DFT results

| formula | symmetry | system | method | volume [Å³ per atom] | expt. |
|---|---|---|---|---|---|
| Hf5N6Ta | Amm2 | - | SevenNet-0 (machine-learned potential) | 12 | - |
| wurtzite AlAs | P63mc | - | PET-OMat-S (machine-learned potential) | 24 | AlAs (F-43m): volume = 22.67 Å³/atom (diffraction) |
| Hg3S2Se | P3m1 | - | DFT (PBE) | 28 | - |
| CoCrO4Tl | Imma | - | PBE+U | 12 | - |
| Bi8Te9 | R-3m | (0001) plane strained biaxially by -1% | r2SCAN+D3(BJ) | 35 | unstrained Bi8Te9 (R-3m): volume = 34.02 Å³/atom (diffraction) |
| N2NbV | Pmm2 | (001) plane strained biaxially by +0.8% | DFT (r2SCAN) | 10 | - |
| GeSi | Pmma | - | DFT (PBEsol) | 21 | - |
| CaO6SrTi2 | Cmcm | (010) plane strained biaxially by -0.75% | PET-MAD-S 1.6 (machine-learned potential) | 11 | - |
| Ag2Al3 | P-3m1 | uniaxial [0001] strain of -4.5% | PET-OMat-S (machine-learned potential) | 18 | - |
| MoSe8W3 | Pmm2 | (010) plane strained biaxially by +1.5% | GFN1-xTB (tight binding) | 20 | - |
| Si6TaTiW | P2 | uniaxial [001] strain of +3% | PET-OMat-S (machine-learned potential) | 14 | - |
| germanium(IV) oxide | P41212 | 6 GPa | PW91 | 13 | GeO2 (P42/mnm) at ambient pressure: volume = 9.26 Å³/atom (diffraction) |
| Pb2ZrSnO6 | P4mm | - | DFT (PBE) | 15 | - |
| GeS4Sc2 | I-4m2 | - | PET-OMat-S (machine-learned potential) | 21 | - |
| Ga3In2N8Sc3 | Pm | - | DFT (r2SCAN) | 14 | - |
| C2HfZr | P4/mmm | - | rev-vdW-DF2 | 13 | - |